{"compound": "SnPtLi₂", "space_group": "#216", "method": "r²SCAN", "lowest optical phonon at the zone centre (negative if imaginary) [cm⁻¹]": 132.9, "electron-phonon coupling constant λ": 0.432, "electrons' mean free path at 300 K [nm]": 10.78}
{"compound": "ZnMgO₂", "space_group": "#186", "system": "under 3 GPa", "method": "HSE", "calculated smallest direct gap [eV]": 3.373, "measured": "ZnMgO2 (alloy, P63mc): band gap 4.5 eV (film)"}
{"compound": "stannite SnCu₂BeS₄", "method": "PET-OMAD-S (machine-learned potential)", "bulk modulus [GPa]": 81}
{"compound": "RbPCl6", "space_group": "C2/m", "method": "GGA-PBEsol", "mean electron mass [m_e]": 0.87}